First-principles data

Formula & Symmetry & System & Theory & Remark & Result & observed \\
\hline
LiSrAlIn2P4 & P-42m & - & DFT-PBEsol & - & computed band gap 0.65 eV & - \\
GaAl4As5 & I-4 & (100) surface, 18.0 Å film & DFT (LDA) & - & computed smallest direct gap 0.666 eV & - \\
anatase-type ZrO2 & I41/amd & - & PW91 & doubtful: it includes the strain energy of another functional's geometry & formation energy -3.54 eV/atom & ZrO2 (phase not stated): formation enthalpy = -3.8023 eV/atom (298 K) \\
lanthanum lutetium oxide (LaLuO$_3$) & No. 156 & - & MACE-MPA-0 (machine-learned potential) & - & formation energy -3.62 eV/atom & - \\
Sn$_2$CGe & No. 160 & - & DFT-PBEsol & - & volume 21.8 Å³/atom & - \\
PtPd3Ni2Si3 & Amm2 & neutral Si-on-Ni antisite, 36-atom cell, from the pure elements & DFT-r2SCAN & doubtful: it includes the strain energy of another functional's geometry & formation energy 2.65 eV & - \\
Ti$_2$CuAl & No. 123 & - & DFT (LDA) & doubtful: it includes the strain energy of another functional's geometry & formation energy -0.24 eV/atom & - \\
molybdenum trioxide-II & - & nanosheet, 1L nanosheet & DFT-PBE & - & computed band gap 1.63 eV & bulk MoO3 (orthorhombic layered, Pnma): band gap = 3.0 eV \\